{"formula": "AlGa3GeAs2Se", "sg": "Cm", "xc": "r2SCAN+D3(BJ)-ATM+SOC", "calculated energy gap [eV]": 1.08}
{"formula": "ordered In0.5Ga0.5N", "sg": "Cm, no. 8", "xc": "r2SCAN", "mass density [g cm⁻³]": 6.567, "mean nearest-neighbour distance [Å]": 2.004, "length of lattice vector a [Å]": 12.37, "lattice parameter b [Å]": 3.357, "c lattice constant [Å]": 5.857, "β angle of the conventional unit cell [degrees]": 117.8}
{"formula": "Co1 Ge3 Pt2 Ti3", "sg": "R32, no. 155", "xc": "SCAN+rVV10", "DOS within ~0.4 eV of E_F [states/eV per atom]": 0.560}
{"formula": "Ge1 Pb2 S2 Se1", "sg": "I4/mmm, no. 139", "xc": "PET-MAD-S 1.6 (machine-learned potential)", "volume per atom [A^3/atom]": 25.5}
{"formula": "Ag1 Ca2 Pt3", "sg": "R-3m, no. 166", "xc": "mBEEF", "volume per atom [A^3/atom]": 19.0}
{"formula": "BaPbHf2O6", "sg": "Imm2", "xc": "r2SCAN", "volume per atom [A^3/atom]": 14.5}
{"formula": "ordered Co2Si0.5Ge0.5", "sg": "Imma, no. 74", "xc": "PBEsol", "DOS within ~0.4 eV of E_F [states/eV per atom]": 1.083, "near-E_F spin polarization [%]": -55.87, "maximum local spin moment [μB]": 0.992}
{"formula": "Ag4 Pd1 Y1", "sg": "F-43m, no. 216", "xc": "PBEsol", "lowest optical phonon frequency at Γ (imaginary shown as negative) [cm^-1]": 39.78, "total EPC strength λ": 0.501, "electronic MFP λ_e (T = 300 K) [nm]": 6.380}
{"formula": "Au2 In1 Ni1", "sg": "P4/mmm, no. 123", "xc": "r2SCAN+rVV10", "ΔH_f [eV per atom]": 0.00}
{"formula": "Al2 S1 Se2", "sg": "Cm, no. 8", "xc": "PET-MAD-S 1.6+D3(BJ) (machine-learned potential)", "ΔH_f [eV per atom]": -1.09}
{"formula": "Au4 Ba2 Ga1 In2 Zn1", "sg": "C222, no. 21", "case": "under biaxial strain of +1% in the (001) plane", "xc": "PBEsol", "remark": "without LO-TO splitting", "highest Γ-point phonon frequency [cm^-1]": 156}
{"formula": "ordered Mg0.5Zn0.5O", "sg": "P4/nmm, no. 129", "case": "superlattice with 2/2 periodicity", "xc": "r2SCAN", "volume per atom [A^3/atom]": 9.5}
{"formula": "chalcopyrite ZnSiAs2", "sg": "I-42d", "xc": "TASK", "calculated lowest direct band-gap energy E_dir [eV]": 1.957, "expt.": "smallest direct gap = 2.12 eV (chalcopyrite, 300 K, A transition, pseudodirect material)"}
{"formula": "Ta2FeCoPt4", "sg": "Cmmm", "xc": "r2SCAN", "lowest optical phonon frequency at Γ (imaginary shown as negative) [cm^-1]": 78.83}
{"formula": "Ag3 La4 Pt2 Zn3", "sg": "Fmm2, no. 42", "xc": "PBEsol", "remark": "without LO-TO splitting", "highest Γ-point phonon frequency [cm^-1]": 194}
{"formula": "Ag2CdGeS4", "sg": "I-4", "xc": "r2SCAN", "remark": "without LO-TO splitting", "highest Γ-point phonon frequency [cm^-1]": 366}
{"formula": "Al1 B2 P2 Sb1", "sg": "P3m1, no. 156", "case": "lattice parameters set to GaB2P2Sb values", "xc": "r2SCAN", "calculated lowest direct band-gap energy E_dir [eV]": 0.790}
{"formula": "Br5 In1 Rb2", "sg": "P4/mmm, no. 123", "xc": "PBEsol+D3(BJ)", "C11 [GPa]": 34.47, "C12 [GPa]": 3.40, "C13 [GPa]": 5.00, "C33 [GPa]": 50.75, "C44 [GPa]": -0.04, "highest Gamma-point phonon wavenumber of the calculated cell [cm^-1]": 206.8}
{"formula": "Al2 Br2 S1 Se1", "sg": "P-1, no. 2", "xc": "r2SCAN+D3(BJ)", "remark": "doubtful", "electron effective mass [m0]": 0.47}
{"formula": "ordered Mo1.5W0.5N", "sg": "Pmm2, no. 25", "case": "+2% axial strain in the [001] direction", "xc": "HSE06", "remark": "without LO-TO splitting", "highest Γ-point phonon frequency [cm^-1]": 598}
{"formula": "SnZr3STe7", "sg": "P3m1", "case": "-3.6% biaxial strain in the (0001) plane, other dimensions held", "xc": "HSE06", "DOS within ~0.4 eV of E_F [states/eV per atom]": 0.240}
{"formula": "rubidium hexachlorostannate(IV)", "sg": "P-3m1, no. 164", "xc": "LDA", "remark": "doubtful: it includes the strain energy of another functional's geometry", "ΔH_f [eV per atom]": -1.65, "expt.": "Rb2SnCl6 (Fm-3m): formation enthalpy = -1529 kJ/mol (powder, 298 K, solution calorimetry)"}
{"formula": "ordered InAs0.5P0.5", "sg": "Cm, no. 8", "xc": "GFN1-xTB (tight binding)", "highest Gamma-point phonon wavenumber of the calculated cell [cm^-1]": 331.5, "energy relative to the composition-weighted average of InP and InAs in their P63mc forms [meV per atom]": -23.73}
{"formula": "Bi1 Ca2 Nb1 O6", "sg": "R-3, no. 148", "xc": "MN12-SX", "calculated lowest direct band-gap energy E_dir [eV]": 3.191}